Simulation summary

## FeSi-type ruthenium monosilicide [P2$_1$3], strontium replacing ruthenium, site fraction 1/16
LDA results
computed energy of the lowest unoccupied state relative to the highest occupied state: 0.000 eV

## Ti$_2$Sn$_3$S$_6$Se$_4$ [C2/m]
rVV10 results
compression modulus: 34 GPa

## ScNbGe, (001) film, about 7 Å thick (on the ordered crystal's own axes)
r2SCAN results
electronic density of states near the Fermi level (within about 0.2 eV): 0.837 states/eV per atom

## Ni$_3$In intermetallic [Pm-3m], ruthenium replacing indium, site fraction 1/8
PBEsol results
remark: doubtful
net spin magnetic moment per cell: 0.592 μB

## scandium monogermanide (ScGe) [I4$_1$/amd], (001)-oriented surface, d$_{slab}$ = 10.0 Å
AM05 results
work function φ: 2.4 eV

## ordered In$_{0.5}$Al$_{0.5}$N [Cm], neutral indium self-interstitial, 32-atom supercell
HSE06 results
computed maximum gap around the Fermi energy: 1.278 eV
computed energy of the lowest unoccupied state relative to the highest occupied state: 0.000 eV
observed: In0.5Al0.5N (alloy, wurtzite, P63mc): optical gap 2.56 eV (film, sputtered on sapphire, degenerate n-type 10^20-10^21 cm-3, Burstein-Moss shifted)

## Au2Cu3Al2, (001) film, about 13 Å thick (on the ordered crystal's own axes)
HISS results
work function φ: 4.3 eV

## PtNi$_3$ intermetallic [R-3m]
HSE06 results
electronic density of states near the Fermi level (within about 0.4 eV): 0.454 states/eV per atom
spin polarisation near the Fermi level: -63.40 %
maximum local spin moment: 1.236 μB

## LaYPd2 [P4/mmm], Pt substituting for Pd, 1 in 16
optB88-vdW results
remark: doubtful: it includes the strain energy of another functional's geometry
substitution energy: -0.8 eV

## Zr2Ti3CrN6 [C2/m], neutral Cr-on-Zr antisite, 24-atom cell
PBEsol results
electronic density of states near the Fermi level (within about 0.4 eV): 0.450 states/eV per atom
spin polarisation near the Fermi level: -2.11 %
net spin magnetic moment per cell: 4.927 μB
maximum local spin moment: 1.876 μB

## magnesium tin telluride (MgSn$_4$Te$_5$) [R-3m], (11-20)-oriented surface, d$_{slab}$ = 4.4 Å
vdW-DF-cx results
remark: doubtful: it includes the strain energy of another functional's geometry
γ$_{surf}$: 0.3 J/m²

## manganese dioxide (MnO$_2$) [Pnnm], neutral manganese vacancy, 24-atom simulation cell, O-rich chemical potentials
r2SCAN results
remark: doubtful: it includes the strain energy of another functional's geometry
E$_{form}$: 4.6 eV

## Bi$_2$OS$_2$ [Cmc2$_1$]
TASK results
median optical transition energy: 4.868 eV

## ordered Ga$_{0.125}$Al$_{0.875}$P [P-42m], silicon replacing aluminum (site 2 of 4), site fraction 1/14
r2SCAN results
lattice parameter along the a axis: 5.489 angstrom
unit-cell parameter c: 10.79 angstrom
mean dopant–neighbour distance over the 4 closest atoms: 2.292 angstrom
lattice volume change on a per-atom basis: -0.988 %

## lanthanum nickel silicide (La$_3$Ni$_2$Si$_3$) [Cmcm], (010)-oriented surface, d$_{slab}$ = 10.9 Å
N12 results
remark: doubtful: it includes the strain energy of another functional's geometry
γ$_{surf}$: 1.0 J/m²

## BaAg4As2 [P42/mnm], (001) surface, 4.3 Å film
vdW-DF2 results
IP: 2.7 eV

## yttrium palladium gold boride (YPd$_3$AuB) [P6/mmm], hafnium replacing yttrium (18-fold site), site fraction 1/6
PBEsol results
substitution energy: 1.6 eV

## sodium hexachloropalladate(IV) (Na$_2$PdCl$_6$) [R-3], 2D sheet, 4 layers thick
PBEsol results
computed min. direct gap: 1.713 eV

## magnesium zirconium arsenide (MgZr$_2$As$_2$) [P4/mbm]
r2SCAN results
electronic density of states near the Fermi level (within about 0.4 eV): 0.457 states/eV per atom

## Li2BaSrSb2 [P-3m1], (11-20) surface, 9.7 Å film
HISS results
computed energy gap: 1.7 eV

## delafossite PtCoO$_2$, rhenium replacing cobalt, site fraction 1/7
r2SCAN results
maximum local spin moment: 2.311 μB

## Li2IrI3Br3 [P1]
rVV10 results
compression modulus: 20 GPa

## Zr5S8 [R-3m], neutral S vacancy (4-fold site), 26-atom cell, Zr-rich
PET-OMat-S (machine-learned potential) results
E$_{form}$: 1.0 eV

## Pt2S2SeTe [Cm], neutral Se-on-Te antisite (site 2 of 2), 36-atom cell, from the pure elements
HSE06 results
remark: doubtful: it includes the strain energy of another functional's geometry
E$_{form}$: -0.1 eV

## SrCaRhGa intermetallic [R3m]
PBEsol results
compression modulus: 29 GPa

## hafnium zirconium titanium selenide (HfZr$_2$TiSe$_8$) [P3m1], tellurium replacing selenium (site 7 of 8), site fraction 1/32
PET-MAD-S 1.6+D3(BJ) (machine-learned potential) results
substitution energy: 0.8 eV

## fluorite-type barium fluoride
PBEsol results
V/N: 19 Å3/atom
observed: volume 19.86 Å³/atom (diffraction)

## MgCrP2O7 [C2]
HSE06 results
computed maximum gap around the Fermi energy: 4.143 eV
computed energy of the lowest unoccupied state relative to the highest occupied state: 4.143 eV
maximum local spin moment: 3.405 μB

## magnesium zirconium niobium nitride (Mg$_4$ZrNb$_3$N$_8$) [R-3m]
r2SCAN+SOC results
electronic density of states near the Fermi level (within about 0.4 eV): 0.273 states/eV per atom

## Ti$_4$CN$_3$ [P2/c], (110)-oriented surface, d$_{slab}$ = 7.6 Å
HSEsol results
work function φ: 2.7 eV

## IrCo$_4$ intermetallic [I4/mmm], (101)-oriented surface, d$_{slab}$ = 7.6 Å
HSE06 results
remark: doubtful: it includes the strain energy of another functional's geometry
γ$_{surf}$: 2.2 J/m²

## Ba$_3$Ag$_4$Sn$_2$ intermetallic [C2/m], (001)-oriented surface, d$_{slab}$ = 9.3 Å
LDA results
work function φ: 3.7 eV